Calculated properties

Nb3Hf2 in #69 (-0.75% equibiaxial strain in (100)) was studied in DFT (PBE), where its lattice constant a equals 3.419 Å, its lattice constant b equals 4.886 Å, its lattice constant c equals 23.39 Å, its density equals 10.81 g/cm³, its mean distance to the nearest neighbour equals 2.834 Å and its shortest distance from Nb to its first shell of neighbours equals 2.718 Å.
In2GaAl3N6 in P31m (+2.4% uniaxial strain along [0001]) was studied in DFT (PBE), where its lattice constant a equals 5.662 Å, its lattice constant c equals 5.487 Å, its density equals 5.061 g/cm³, its mean distance to the nearest neighbour equals 1.965 Å, its shortest distance from N to its first shell of neighbours equals 1.909 Å and its longest distance from N to its first shell of neighbours equals 2.215 Å.
Within DFT (PBEsol), ordered Zr0.5Ti0.5O2 in #13 is found to have a lattice constant a of 5.473 Å, a lattice constant b of 5.490 Å, a lattice constant c of 5.755 Å, a density of 4.411 g/cm³, a mean distance to the nearest neighbour of 1.945 Å and a β of the conventional cell of 117.8 °. When Zr0.5Ti0.5O2 (orthorhombic, Pbcn) is measured, the density is 5.15 g/cm³ (theoretical density from unit cell).
Within DFT (PBEsol), ordered AlP0.5Sb0.5 in #160 (-0.8% equibiaxial strain in (11-20)) is found to have a lattice constant a of 4.086 Å, a lattice constant c of 20.08 Å, a density of 3.522 g/cm³, a mean distance to the nearest neighbour of 2.437 Å, a shortest distance from Al to its first shell of neighbours of 2.361 Å and a longest distance from Al to its first shell of neighbours of 2.642 Å.
Within DFT (PBEsol), Mo2Rh3 in P-3m1 (at 15 GPa) is found to have a lattice constant a of 2.671 Å, a lattice constant c of 22.11 Å, a density of 12.17 g/cm³, a mean distance to the nearest neighbour of 2.630 Å, a shortest distance from Mo to its first shell of neighbours of 2.614 Å and a longest distance from Mo to its first shell of neighbours of 2.851 Å.
Within PBE+U, MgEu2Si2O7 in #113 is found to have a lattice constant a of 8.092 Å and a lattice constant c of 5.234 Å. Experimentally, it has a = 8.014, c = 5.171 Å (293 K, diffraction).
GaAlO3 in Cm (+2% uniaxial strain along [010]) was studied in DFT (PBE), where its lattice constant a equals 12.10 Å, its lattice constant b equals 3.072 Å, its lattice constant c equals 5.777 Å, its density equals 4.611 g/cm³, its mean distance to the nearest neighbour equals 1.845 Å and its shortest distance from O to its first shell of neighbours equals 1.790 Å.
Within DFT (PBEsol), LiInH2F2 in #160 is found to have a lattice constant a of 3.875 Å, a lattice constant c of 15.15 Å, a density of 4.090 g/cm³, a mean distance to the nearest neighbour of 1.915 Å, a shortest distance from In to its first shell of neighbours of 1.739 Å and a longest distance from In to its first shell of neighbours of 1.739 Å.
Cu2Ag3Co in #99 (pressurized to 4.5 GPa) was studied in DFT (PBE), where its lattice constant a equals 2.773 Å, its lattice constant c equals 11.10 Å, its density equals 9.913 g/cm³, its mean distance to the nearest neighbour equals 2.604 Å, its shortest distance from Co to its first shell of neighbours equals 2.470 Å and its change in volume equals -3.541 %.
Bi2OsFeI2 in #10 (-1.5% equibiaxial strain in (100)) was studied in DFT (PBEsol), where its lattice constant a equals 5.893 Å, its lattice constant b equals 3.738 Å, its lattice constant c equals 6.386 Å, its density equals 10.87 g/cm³, its mean distance to the nearest neighbour equals 2.580 Å and its shortest distance from Fe to its first shell of neighbours equals 2.522 Å.
Within DFT (PBE), Al3CuCo2Ru2 in #10 (+1.5% equibiaxial strain in (001)) is found to have a lattice constant a of 5.908 Å, a lattice constant b of 2.997 Å, a lattice constant c of 6.444 Å, a density of 7.575 g/cm³, a mean distance to the nearest neighbour of 2.523 Å and a shortest distance from Co to its first shell of neighbours of 2.506 Å.
Within DFT (PBE), ordered In0.8Al0.2P in #44 is found to have a lattice constant a of 4.140 Å, a lattice constant b of 20.71 Å, a lattice constant c of 5.851 Å, a density of 4.244 g/cm³, a mean distance to the nearest neighbour of 2.496 Å and a shortest distance from P to its first shell of neighbours of 2.387 Å.
Within rev-vdW-DF2, ReMoSe4 in #8 is found to have a lattice constant a of 13.23 Å, a lattice constant b of 3.255 Å, a lattice constant c of 5.730 Å, a density of 8.142 g/cm³, a mean distance to the nearest neighbour of 2.523 Å and a β of the conventional cell of 98.68 °.
Within DFT (PBE), a free-standing 2D crystal of ordered WS1.5Te0.5 is found to have a lattice constant a of 3.275 Å, a lattice constant b of 5.632 Å, a mean distance to the nearest neighbour of 2.468 Å and a height between the outermost atoms of 3.516 Å.
Within DFT (PBEsol), CuFeSe2 in P-42m (-1.5% biaxial strain in the (001) plane) is found to have a lattice constant a of 5.266 Å, a lattice constant c of 5.400 Å, a density of 6.151 g/cm³, a mean distance to the nearest neighbour of 2.360 Å, a shortest distance from Cu to its first shell of neighbours of 2.394 Å and a longest distance from Cu to its first shell of neighbours of 2.700 Å. In experiments on unstrained CuFeSe2 (eskebornite, Pm-3m), the density is 5.35 g/cm³ (directly measured).
InSc2N3 in #12 (-1.6% equibiaxial strain in (001)) was studied in DFT-LDA, where its lattice constant a equals 10.37 Å, its lattice constant b equals 3.134 Å, its lattice constant c equals 9.105 Å, its density equals 6.123 g/cm³, its mean distance to the nearest neighbour equals 2.189 Å and its shortest distance from N to its first shell of neighbours equals 2.171 Å.
ordered Ga0.75Al0.25N in #8 (Cm configuration, 33% heteroatomic pairs) was studied in DFT (PBE), where its lattice constant a equals 10.58 Å, its lattice constant b equals 3.191 Å, its lattice constant c equals 11.05 Å, its density equals 5.283 g/cm³, its mean distance to the nearest neighbour equals 1.938 Å and its β of the conventional cell equals 100.1 °.
Within DFT (PBEsol), PdCo in #59 is found to have a lattice constant a of 2.637 Å, a lattice constant b of 3.545 Å, a lattice constant c of 5.425 Å, a density of 10.83 g/cm³, a mean distance to the nearest neighbour of 2.499 Å and a shortest distance from Co to its first shell of neighbours of 2.488 Å.
Zn3SnO4 in #156 (pressurized to 4 GPa) was studied in DFT (PBEsol), where its lattice constant a equals 3.232 Å, its lattice constant c equals 11.29 Å, its density equals 6.162 g/cm³, its mean distance to the nearest neighbour equals 1.989 Å, its shortest distance from O to its first shell of neighbours equals 1.945 Å and its longest distance from O to its first shell of neighbours equals 2.243 Å.
Ga2InP2As in Imm2 was studied in DFT (PBEsol), where its lattice constant a equals 3.978 Å, its lattice constant b equals 12.01 Å, its lattice constant c equals 5.664 Å, its density equals 4.801 g/cm³, its mean distance to the nearest neighbour equals 2.403 Å and its shortest distance from In to its first shell of neighbours equals 2.545 Å.
Within DFT (PBE), InBiS2Te in #44 (pressurized to 2 GPa) is found to have a lattice constant a of 7.098 Å, a lattice constant b of 7.211 Å, a lattice constant c of 11.97 Å, a density of 5.589 g/cm³, a mean distance to the nearest neighbour of 2.623 Å and a shortest distance from S to its first shell of neighbours of 2.513 Å.
Within r2SCAN+D3(BJ), MoSeS in #12 (+1% equibiaxial strain in (100)) is found to have a lattice constant a of 25.94 Å, a lattice constant b of 3.267 Å, a lattice constant c of 5.647 Å, a density of 5.863 g/cm³, a mean distance to the nearest neighbour of 2.447 Å and a shortest distance from Mo to its first shell of neighbours of 2.403 Å.
WHfO5 in #6 (+1% equibiaxial strain in (001)) was studied in DFT (PBEsol), where its lattice constant a equals 3.914 Å, its lattice constant b equals 3.833 Å, its lattice constant c equals 6.545 Å, its density equals 7.590 g/cm³, its mean distance to the nearest neighbour equals 1.898 Å and its shortest distance from O to its first shell of neighbours equals 1.795 Å.
Within DFT (r2SCAN), TiTaO4 in P-421m (-0.75% biaxial strain in the (001) plane) is found to have a lattice constant a of 4.675 Å, a lattice constant c of 6.184 Å, a density of 7.195 g/cm³, a mean distance to the nearest neighbour of 1.968 Å, a shortest distance from Ti to its first shell of neighbours of 1.969 Å and a longest distance from Ti to its first shell of neighbours of 2.104 Å.
Al5Ta in #167 was studied in DFT (PBEsol), where its lattice constant a equals 5.009 Å, its lattice constant c equals 26.45 Å, its density equals 5.476 g/cm³, its mean distance to the nearest neighbour equals 2.736 Å, its shortest distance from Ta to its first shell of neighbours equals 2.748 Å and its longest distance from Ta to its first shell of neighbours equals 2.893 Å.
InFe2 in #65 was studied in DFT (PBEsol) (remark: not the ground state), where its lattice constant a equals 4.207 Å, its lattice constant b equals 7.343 Å, its lattice constant c equals 2.725 Å, its density equals 8.936 g/cm³ and its mean distance to the nearest neighbour equals 2.521 Å.
MnBi4O8 in #186 was studied in PBE+U, where its lattice constant a equals 6.891 Å and its lattice constant c equals 10.73 Å.
Within DFT (PBEsol), Pb2ZrTiO6 in I4/m (+1.2% biaxial strain in the (001) plane) is found to have a lattice constant a of 5.720 Å, a lattice constant c of 8.044 Å, a density of 8.197 g/cm³, a mean distance to the nearest neighbour of 2.115 Å, a shortest distance from Pb to its first shell of neighbours of 2.647 Å and a longest distance from Pb to its first shell of neighbours of 3.074 Å.
Within PBE+U, Sr2MnVO5 in Ima2 is found to have a lattice constant a of 16.19 Å, a lattice constant b of 5.825 Å and a lattice constant c of 5.626 Å.
Within DFT (PBEsol), zinc-blende Si0.5Ge0.5 is found to have a lattice constant a of 5.538 Å, a density of 3.939 g/cm³, a mean distance to the nearest neighbour of 2.398 Å, a shortest distance from Ge to its first shell of neighbours of 2.398 Å and a longest distance from Ge to its first shell of neighbours of 2.398 Å.
Within DFT (PBE), Al3PAs2 in #119 (uniaxially strained by +1.2% along [001]) is found to have a lattice constant a of 3.986 Å, a lattice constant c of 17.15 Å, a density of 3.191 g/cm³, a mean distance to the nearest neighbour of 2.443 Å, a shortest distance from P to its first shell of neighbours of 2.412 Å and a longest distance from P to its first shell of neighbours of 2.412 Å.
ZnS in #186 (+1.6% equibiaxial strain in (0001)) was studied in DFT (r2SCAN), where its lattice constant a equals 3.871 Å, its lattice constant c equals 49.32 Å, its density equals 4.045 g/cm³, its mean distance to the nearest neighbour equals 2.337 Å, its shortest distance from Zn to its first shell of neighbours equals 2.337 Å and its longest distance from Zn to its first shell of neighbours equals 2.358 Å. In experiments on unstrained ZnS (16-layer polytype, P63mc), a = 3.82, c = 50.08 Å (diffraction). In experiments on unstrained ZnS (phase not stated), the density is 4.06 g/cm³ (single crystal, synthetic).